Simulation summary

AlZnF5 (Immm, no. 71) by DD-r2SCANH with spin-orbit coupling -> DD-r²SCANH direct–fundamental gap difference E_g,dir − E_g 0.03 eV
PbFCl-type strontium fluoride iodide by r2SCAN -> K_0 17 GPa
NFO (NiFe2O4) (P-1, no. 2) by r2SCAN+U -> magnetic moment 0.00 μB per atom; vs experimental value: NiFe2O4 (inverse spinel, Fd-3m): saturation moment per atom 0.343 μB (0 K)
Sn2Pd (I4/mcm, no. 140) by r2SCAN -> formation energy from the elements -0.27 eV/atom; vs experimental value: Sn2Pd (I41/acd): formation enthalpy -150 kJ/mol, or -0.518 eV per atom (at 300 K, by direct drop calorimetry)
Fe2Mn3O6 (C2/m, no. 12) by r2SCAN+U -> volumetric mass density 5.09 g cm⁻³, formation energy with respect to competing phases 87 meV/atom
Na2CoO3 (Cmc21) by r2SCAN+U+rVV10 -> max. atomic moment 2.90 μB, spontaneous magnetization 0.00 T, magnetic energy difference ΔE = E_other − E_FM (lowest-energy other order) -221.5 meV per magnetic atom
CsAgZrSe3 (Cmcm) by r2SCAN -> formation energy from the elements -1.25 eV/atom
chromium trichloride (CrCl3) (R-3c, no. 167) by r2SCAN+rVV10 -> max. atomic moment 2.72 μB, spontaneous magnetization 0.43 T, magnetic energy difference ΔE = E_other − E_FM (lowest-energy other order) 5 meV per magnetic atom; vs experimental value: CrCl3 (BiI3 type, R-3): saturation magnetisation 0.39 T; CrCl3 (vacancy-ordered CdCl2 type): ordered moment 3 μB (for Cr)
LuMgV2O6 (P1) by r2SCAN+U fit to orders, Monte Carlo -> Curie temperature from energy mapping 104 K
GaMgY (P-62m, no. 189) by PBE -> magnetic moment 0.00 μB per atom
Sc2ZnIn (Fm-3m) by r2SCAN -> max. atomic moment 0.05 μB, spontaneous magnetization 0.02 T, Fermi-level spin polarization magnitude 1 %, magnetic energy difference ΔE = E_other − E_FM (lowest-energy other order) 0.2 meV per magnetic atom
ordered PtSb1.25As0.75 (R3, no. 146) by r2SCAN -> magnetic moment 0.00 μB per atom
BePd3Y (Pm-3m, no. 221) by r2SCAN -> magnetic moment 0.00 μB per atom
MnCuBr4 (P-42c, no. 112) by r2SCAN+rVV10 (remark: the magnetic order is undecided) -> max. atomic moment 4.21 μB, spontaneous magnetization 0.27 T, magnetic energy difference ΔE = E_other − E_FM (lowest-energy other order) 2 meV per magnetic atom
potassium disulfate (K2S2O7) (C2/c, no. 15) by r2SCAN -> volumetric mass density 2.58 g cm⁻³, formation energy with respect to competing phases -61 meV/atom, E_coh 4.31 eV/atom; vs experimental value: density 2.512 g/cm³ (monoclinic)
Ra2MgF6 (I4/mmm) by r2SCAN0 -> formation energy from the elements -4.09 eV/atom
HfW8Ga (P4mm) by PBE -> calculated energy gap 0.00 eV
Al4Ni3Sc2Si6 (I4/mmm, no. 139) by r2SCAN -> atomic volume 14.9 A^3/atom
CuKP (P63/mmc, no. 194) by r2SCAN+rVV10 -> magnetic moment 0.00 μB per atom
BeMnP (Pnma, no. 62) by r2SCAN -> formation energy from the elements -0.26 eV/atom
BeH5B (C2, no. 5) by r2SCAN -> atomic volume 8.6 A^3/atom
Ni7Co9H4 (R3m, no. 160) by r2SCAN -> magnetic moment 0.96 μB per atom
Ga5CoMg (P4/mmm, no. 123) by r2SCAN -> volumetric mass density 6.42 g cm⁻³, formation energy with respect to competing phases 67 meV/atom, E_coh 3.05 eV/atom, density of states at the Fermi energy 0.38 per eV per atom
Al9Mn8Ce2 (R-3m, no. 166) by r2SCAN -> volumetric mass density 4.96 g cm⁻³, formation energy with respect to competing phases 44 meV/atom, E_coh 3.78 eV/atom, density of states at the Fermi energy 0.62 per eV per atom
GdPt3 (Pm-3m) by r2SCAN -> volumetric mass density 17.64 g cm⁻³, formation energy with respect to competing phases -36 meV/atom, E_coh 6.27 eV/atom, density of states at the Fermi energy 0.69 per eV per atom
Pt5TiSc2 (P4/mmm, no. 123) by PBE -> atomic volume 16.4 A^3/atom
Cu4Zr2YSi4 (Immm, no. 71) by PBE -> volumetric mass density 6.14 g cm⁻³, E_coh 5.06 eV/atom, density of states at the Fermi energy 0.46 per eV per atom
Mg2SnSe4 (I-4) by r2SCAN+rVV10 -> formation energy from the elements -0.97 eV/atom
RbCsO (Pmn21, no. 31) by r2SCAN -> atomic volume 29.5 A^3/atom
SrMnCl4 (I41/a), compare: mixture by RPBE -> GGA-RPBE atomic volume 28.90 A^3/atom, RPBE enthalpy of formation ΔH_f at 0 K -1.794 eV/atom, largest atomic magnetic moment calculated with the RPBE functional 4.28 μB
AlGaO3 (R-3, no. 148) by PBE -> magnetic moment 0.00 μB per atom
La5MgPdSi3 (Imm2) by r2SCAN -> magnetic moment 0.00 μB per atom